Calculated properties

| crystal | symmetry | system | experiment | method | remark | result |
|---|---|---|---|---|---|---|
| TiFeCoSi | P4222 | - | TiFeCoSi (F-43m): saturation moment per atom = 0.3108 μB (magnetometry) | OFR2 | - | net magnetic moment μ 0.24 μ_B/atom |
| InAlB2N4 | P3m1 | - | - | MACE-MPA-0 (machine-learned potential) | without LO-TO splitting | highest Γ-point phonon frequency 1091 cm^-1 |
| tetragonal La3N3P2Zn2 | #139 | - | - | DFT-HSE06 | - | V/N 17.0 A^3/atom |
| trigonal AsGa4N2P | #156 | P3m1 site ordering, fraction of unlike pairs = 20% | - | optB88-vdW | doubtful: it includes the strain energy of another functional's geometry | energy per atom referenced to the P3m1-ordered phase with 40% unlike pairs -18.67 meV per atom |
| triclinic Cl2Ge3H10N2O4 | #2 | - | - | MACE-MPA-0+D3(BJ) (machine-learned potential) | - | Voigt–Reuss–Hill shear modulus 8.51 GPa; polycrystalline Young's modulus (Hill) 22.49 GPa; polycrystalline Poisson's ratio ν (Hill average) 0.321 |
| hcp Ni | P63/mmc | - | Ni (Fm-3m): volume = 10.94 Å³/atom (293 K, diffraction) | MACE-MPA-0 (machine-learned potential) | - | V/N 10.9 A^3/atom |
| hexagonal Hf2N2Se | #194 | - | - | DFT-PBEsol | - | E_form -1.74 eV per atom |
| monoclinic Se8Sn2TiW | #12 | - | - | MACE-MPA-0 (machine-learned potential) | - | V/N 25.9 A^3/atom |
| Na2HCl | P4/mmm | - | - | RPA@r2SCAN | doubtful: it includes the strain energy of another functional's geometry | E_form -1.17 eV per atom |
| ScAgCu2F8 | I-4 | +3.6% biaxial strain in the (001) plane | - | r2SCAN+D3(BJ)-ATM | - | largest single-site spin moment (m_max) 0.769 Bohr magnetons; ΔE vs. the undeformed cell 15.34 meV per atom; avg. in-plane stress (+ = tension) 5.557 GPa |
| rhombohedral DyO2Rb | #166 | - | - | DFT-PBEsol | - | net magnetic moment μ 1.25 μ_B/atom |
| tetragonal IrNi2Ta | #123 | - | - | OFR2 | - | V/N 13.0 A^3/atom |
| PtRhCo8 | P4/m | +2% biaxial strain in the (001) plane | - | DFT-r2SCAN | - | lattice parameter a 5.851 angstrom; unit-cell edge length c 3.479 angstrom; density ρ 10.73 g/cm³; average nearest-neighbor distance ⟨dNN⟩ 2.502 angstrom; d_min(Rh–first shell) 2.562 angstrom; maximum distance from Rh to its first-shell neighbors 2.584 angstrom |
| Hf3SnO8 | P-4m2 | - | - | DFT (LDA) | doubtful: it includes the strain energy of another functional's geometry | E_form -3.44 eV per atom |
| BaZnPb6 | P4/mmm | on the lattice of BaZnIn6 | - | DFT-r2SCAN | - | computed VBM–CBM gap 0.00 eV |
| hexagonal CGaMnNb | #187 | - | - | MACE-MPA-0 (machine-learned potential) | - | incompressibility 180 GPa |